Simulation summary

In the lab, CdSe0.8Te0.2 (alloy, P63mc) shows a band gap of 1.56 eV (film, optical absorption). The (100) face of ordered CdSe0.8Te0.2 (I-4) (19.5 Å slab) was studied in HSE, where its calculated lowest direct bandgap equals 1.423 eV. The (110) surface of HgGeSb2 (I-42d) (11.2 Å film) was studied in HSE, where its calculated lowest direct bandgap equals 0.659 eV. In the lab, AgAlS2 (I-42d) shows a band gap of 3.19 eV (the energy of the direct band-edge exciton, at 300 K, by thermoreflectance spectroscopy, on a single crystal). The (010) face of AgAlS2 (Pna2_1) (3.9 Å slab) was studied in GW (G0W0 from PBE), where its calculated lowest direct bandgap equals 5.011 eV. The (110) surface of Rb3RhH6 (Fm-3m) (12.2 Å film) was studied in HISS, where its calculated lowest direct bandgap equals 3.811 eV. The (100) face of BaAg2HfSe4 (I222) (10.0 Å slab) was studied in sX-LDA, where its calculated lowest direct bandgap equals 1.322 eV. In the lab, bulk ZnTe (zincblende, F-43m) shows a band gap of 2.3 eV. Within DFT-LDA, the (100) surface of ZnTe (P42/mnm) (7.4 Å film) is found to have a calculated lowest direct bandgap of 0.613 eV. A two-dimensional structure of ScBi4SbTe9 (Cm) (2-layer stack) was studied in HSE06+D3(BJ), where its calculated lowest direct bandgap equals 1.178 eV. Within HSE, Cs2KRhF6 (Fm-3m) is found to have a calculated lowest direct bandgap of 4.664 eV. The (110) face of Ga2SnTe (I-42d) (8.7 Å slab) was studied in HSE, where its calculated lowest direct bandgap equals 1.263 eV. The (11-20) face of NaBeSb (P6_3/mmc) (6.2 Å slab) was studied in r²SCAN, where its calculated lowest direct bandgap equals 1.432 eV. Cd3HgSe4 (Pmc21) was studied in HSE12s, where its calculated lowest direct bandgap equals 1.228 eV. Within HSE, the (11-20) face of In5N2PAs2 (R3m) (3.9 Å slab) is found to have a calculated lowest direct bandgap of 2.260 eV. The (100) face of CaYSe2F (P4/nmm) (7.9 Å slab) was studied in HSE, where its calculated lowest direct bandgap equals 1.829 eV. Within GGA-PBEsol, the (100) face of RbBa2TaO5 (Immm) (6.1 Å slab) is found to have a calculated lowest direct bandgap of 2.085 eV. The (11-20) face of TiSiC2 (R3m) (6.3 Å slab) was studied in HSE (remark: doubtful: the cells may differ in a second way, such as a distortion that only some of them made, so their differences needn't come from the stated change), where its calculated lowest direct bandgap equals 1.217 eV. A film with its surfaces parallel to the (110) planes of RbScO2 (around 10 Å in thickness, indices relative to the ordered structure's axes) was studied in HSE, where its calculated lowest direct bandgap equals 3.949 eV.